{"compound": "BaOCl", "space_group": "No. 12", "method": "rVV10", "remark": "without LO-TO splitting", "highest phonon wavenumber at q = 0 (without LO–TO splitting) [1/cm]": 749}
{"compound": "Ba2TlSbO6", "space_group": "No. 87", "system": "at 4 GPa", "method": "DFT-PBEsol", "lowest optical phonon frequency at Γ (imaginary shown as negative) [1/cm]": 46.27}
{"compound": "AlB2-type manganese diboride", "space_group": "No. 191", "system": "+1.5% uniaxial deformation along [1-100]", "method": "DFT (r2SCAN)", "electronic density of states near the Fermi level (within about 0.4 eV) [states/eV per atom]": 0.141, "ω_max(Γ) of the simulation cell [1/cm]": 899.0, "max. atomic spin moment m_s [μB]": 3.018, "strain-induced change in total energy [meV/atom]": 2.840, "uniaxial stress (+ tensile, − compressive) [GPa]": 7.591, "experiment": "unstrained MnB2 (P6/mmm): ordered moment 2.6 μB (powder, for Mn, neutron diffraction)"}
{"compound": "MgZnO2", "space_group": "No. 115", "system": "-2% uniaxial deformation along [001]", "method": "WC", "calculated electronic band gap [eV]": 1.94, "experiment": "Mg0.5Zn0.5O (alloy): band gap 4.5 eV (film)"}
{"compound": "K3RbCl4", "space_group": "No. 65", "method": "SCAN+rVV10", "calculated min. direct gap [eV]": 5.593}
{"compound": "MgBeZn4Se2Te4", "space_group": "No. 8", "method": "DFT-PBEsol", "longitudinal acoustic velocity (polycrystalline average) [km s⁻¹]": 4.026, "polycrystalline shear wave velocity [km s⁻¹]": 2.155, "Debye temperature Θ_D from the average sound velocity [K]": 243.2}
{"compound": "FeIr4", "space_group": "No. 87", "method": "DFT-PBEsol", "remark": "not the ground state", "mean atomic volume [Å³ per atom]": 13.5}
{"compound": "TiSnPtS6", "space_group": "No. 146", "method": "SCAN+rVV10", "mean atomic volume [Å³ per atom]": 20.8}
{"compound": "yttrium oxytelluride", "space_group": "No. 139", "system": "ε_biax = +0.8% in the (110) plane", "method": "HSE06+BSE", "lowest direct exciton binding energy [eV]": 0.370, "energy of the lowest optically active exciton [eV]": 2.638, "index of refraction at 589 nm (excitons included)": 2.995}
{"compound": "Y3AlN", "space_group": "Pm-3m", "system": "+1.6% biaxial strain in the (111) plane, other dimensions held", "method": "DFT (r2SCAN)", "electronic density of states near the Fermi level (within about 0.2 eV) [states/eV per atom]": 0.414, "direction-averaged Drude plasma frequency [eV]": 3.159, "Drude plasma frequency for light polarized in the basal plane [eV]": 3.155, "c-axis Drude plasma frequency [eV]": 3.168, "direction-averaged ρλ [10⁻¹⁶ Ω m²]": 22.47, "basal-plane ρλ [10⁻¹⁶ Ω m²]": 22.49}
{"compound": "Co4Al3Si", "space_group": "No. 123", "method": "DFT (LDA)", "remark": "doubtful", "enthalpy of formation [eV atom⁻¹]": -0.69}
{"compound": "silver indium diselenide", "space_group": "No. 166", "method": "r2SCAN-L", "electronic density of states near the Fermi level (within about 0.2 eV) [states/eV per atom]": 0.246, "average v_F [10⁵ m/s]": 3.340}
{"compound": "Au2ZnCl4", "space_group": "No. 121", "method": "EV93", "mean electronic dielectric constant ε_∞": 3.972, "polarization-averaged long-wavelength refractive index": 1.993}
{"compound": "YTl2InCl6", "space_group": "No. 146", "method": "rev-vdW-DF2", "remark": "doubtful: it relaxed to a cell whose proportions differ from the given one's by over 8%", "enthalpy of formation [eV atom⁻¹]": -1.65}
{"compound": "Ag2MgGeS2Te2", "space_group": "No. 42", "method": "PBEsol+D3(BJ)", "electronic density of states near the Fermi level (within about 0.2 eV) [states/eV per atom]": 0.067}
{"compound": "CuGe2As3", "space_group": "No. 44", "method": "DFT (LDA)", "electronic density of states near the Fermi level (within about 0.2 eV) [states/eV per atom]": 0.106}